compound & space group & method & result & lab value \\
\hline
Fe$_{5}$Ni$_{2}$Pt & I4/mmm & r²SCAN & PDOS(E$_{F}$) of iron 3d orbitals per eV per atom of Fe 0.58; PDOS(E$_{F}$) of nickel 3d orbitals per eV per atom of Ni 0.36; PDOS(E$_{F}$) of platinum 5d orbitals per eV per atom of Pt 0.26 & - \\
AgInSn$_{2}$ & R3m & r²SCAN & reflectance dip wavelength 490 nm; reflectivity at the dip wavelength 68 % & - \\
K2PbCuF8 & P-1 & r²SCAN & electron effective mass m$_{n}$* (density of states) 1.3 m₀; N$_{C}$ (300 K) 3.6e+19 cm^-3; energy separation to the next conduction band of the same spin 0.81 eV; energy distance to the bottom of the conduction band of opposite spin 0.43 eV; effective mass of holes 38 m₀; valence-band density-of-states effective mass 13 m₀ & - \\
SrMnRhO6 & P312 & r²SCAN & modulus of rigidity 45.5 GPa; E 120 GPa; Poisson ratio (ν) 0.31; crystal density 4.80 g/cm^3; K 98.8 GPa; A^U 1.0 & - \\
TbNiGa & Pnma & r²SCAN & C$_{11}$ 137 GPa; C$_{12}$ 48.0 GPa; C$_{13}$ 77.9 GPa; C$_{22}$ 166 GPa; C$_{23}$ 102 GPa; C$_{33}$ 134 GPa & - \\
AgCu$_{3}$O$_{2}$ & R$\bar{3}$m & r²SCAN & modulus of rigidity 9.4 GPa; E 27.2 GPa; Poisson ratio (ν) 0.45; crystal density 6.48 g/cm^3; K 84.5 GPa; A^U 1.7 & - \\
CdTe & P63/m & r2SCAN+rVV10 & K$_{0}$ 30 GPa & CdTe (zincblende, F-43m): bulk modulus = 42 GPa (powder, high-pressure XRD) \\
Zr$_{3}$Ni$_{8}$Cu & R3m & r²SCAN & E$_{form}$ -0.39 eV atom⁻¹ & - \\